DFT results

compound & symmetry & system & functional & remark & result & measured \\
\hline
α-Zr & #194 & - & DFT (PBEsol) & - & product of resistivity and electron mean free path along the c direction 9.496 10⁻¹⁶ Ω m² & - \\
Nb & #229 & - & DFT (PBE) & - & average DOS within approximately ±0.4 eV of the Fermi level 1.392 states/eV per atom & - \\
sphalerite (ZnS) & - & -1.5% uniaxial strain along [001] & DFT (PBEsol) & - & electron band mass 0.17 m_e & unstrained ZnS (zincblende, F-43m): electron mass 0.3 m_e (298 K) \\
palladium telluride (PdTe₂) & #164 & +2.4% biaxial strain in the (0001) plane, other dimensions held & DFT (PBEsol) & - & room-temperature resistivity 22 uOhm cm & unstrained PdTe2 (P-3m1): resistivity 23 μΩ cm (single crystal, 295 K, electrical transport) \\
hexagonal ZnTe & #186 & +0.8% uniaxial strain along [0001] & DFT (PBEsol) & - & atomic volume 28 A^3/atom & unstrained ZnTe (P63mc): volume 27.59 Å³/atom (diffraction) \\
nitratine (NaNO₃) & - & at 7.5 GPa & SCAN & doubtful & electron band mass 2.88 m_e & - \\
zinc-blende GaAs & #216 & +2.4% uniaxial strain along [110], other dimensions held & DFT (PBEsol) & without LO-TO splitting & ω_max(Γ) 259 cm-1 & unstrained GaAs (F-43m): highest zone-centre phonon 267.5 cm⁻¹ (zone-centre TO phonon) \\
intermetallic TiCuAl₄ & #139 & - & RPBE & - & average DOS within approximately ±0.2 eV of the Fermi level 0.873 states/eV per atom & - \\